HfTaW (space group Imma) by PBE -> volume per atom 19 Å3/atom
YSc2InN4 (space group Pmmm) by MACE-MPA-0 (machine-learned potential) (remark: without LO-TO splitting) -> top zone-centre optical mode 588 1/cm
ordered Zr0.5Ti0.5O2 (space group #65), biaxial ε_∥ = -1%, (001) plane by PET-OMAD-S+D3(BJ) (machine-learned potential) -> E_strained − E_unstrained 2.641 meV atom⁻¹, mean biaxial stress (tension positive) -3.756 GPa
SrMnSi2 (space group #139) by PBE -> crystallographic density D_x 3.864 g/cm^3, mean nearest-neighbor separation 2.660 angstrom, unit-cell parameter a 3.850 angstrom, unit cell dimension c 23.05 angstrom, ⟨d_NN⟩ (Si site, 4-fold coordination) 2.532 angstrom
PtInTl (space group F-43m) by PET-OMAD-S (machine-learned potential) -> longitudinal wave speed c_L in a polycrystal 2.994 km s⁻¹, transverse sound velocity v_t of the polycrystalline aggregate 1.228 km s⁻¹, Θ_D (elastic) 146.6 K
BiNbSe4 (space group #65) by RPBE -> D(E_F) 0.240 states/eV per atom
Sc2LuAlO6 (space group #146) by WC -> calculated smallest valence-to-conduction band gap at the same k-point 4.419 eV
Li3VO3 (space group #42) by PBE+U -> magnetic moment per atom 0.1 Bohr magnetons per atom
CrWN2 (space group #156), P3m1 chemical order, 6% hetero-pairs by MACE-MPA-0 (machine-learned potential) -> formation energy -0.4 eV per atom
TlGaTe2, sheet by PBEsol -> mean in-plane stiffness (2D Young's modulus) 44.67 N/m
Ta2O5 (space group #59) by r2SCAN (remark: doubtful: it includes the strain energy of another functional's geometry) -> formation energy -3.1 eV per atom; vs experimental value: Ta2O5 (β): formation enthalpy = -489 kcal/mol (powder, 298.15 K, combustion bomb calorimetry)
rock-salt YN (space group #225) by PET-OMat-S+D3(BJ) (machine-learned potential) -> volume per atom 14 Å3/atom; vs experimental value: volume = 14.50 Å³/atom (diffraction)
Cd3Zn2S3Se2 (space group R3m), -3% uniaxial strain along [1-100] by PBEsol -> calculated smallest valence-to-conduction band gap at the same k-point 0.948 eV
TaNb3N4 (space group R-3m), at 3 GPa by PBE -> electronic density of states near the Fermi level (within about 0.2 eV) 0.436 states/eV per atom
Hf4CAs4 (space group I4/mmm) by PBE+rVV10L (remark: doubtful: it includes the strain energy of another functional's geometry) -> formation energy -0.3 eV per atom
ordered Ba0.5Ca0.5TiO3 (space group #25) by PBEsol -> formation energy -3.2 eV per atom
half-Heusler TiNiSn by GW (G₀W₀@PBEsol) -> calculated smallest valence-to-conduction band gap at the same k-point 1.645 eV
Tl (space group #194) by WC -> c-axis resistivity scaling figure of merit (ρ_0λ) 8.676 10⁻¹⁶ Ω m²
Co3Fe (space group #221), using the Pt3Fe cell parameters by PW91 -> magnetic moment per atom 2.1 Bohr magnetons per atom
ordered BaHf0.25Zr0.75O3 (space group #229), biaxial ε_∥ = -2%, (001) plane by HSE06@PBE -> calculated electronic band gap 5.1 eV
ordered Ge0.625Si0.375 (space group #156), biaxial ε_∥ = +0.5%, (0001) plane by PBE (remark: without LO-TO splitting) -> top zone-centre optical mode 389 1/cm
Ti2Ni21C6 (space group #225) by PBE -> highest spin moment of any atom 0.000 μ_B
ordered Ta0.5Nb0.5C (space group #166) by PBE -> electronic density of states near the Fermi level (within about 0.2 eV) 0.345 states/eV per atom, mean Fermi velocity ⟨v_F⟩ 7.344 10⁵ m/s, Drude ħω_p (rms average over x, y and z) 7.112 eV, intraband plasma energy for polarisation parallel to the basal plane 7.329 eV, c-axis unscreened plasma energy 6.658 eV, product of resistivity and electron mean free path, averaged over directions 7.945 10⁻¹⁶ Ω m²
LaIn3 (space group Pm-3m) by MACE-MPA-0 (machine-learned potential) (remark: without LO-TO splitting) -> top zone-centre optical mode 133 1/cm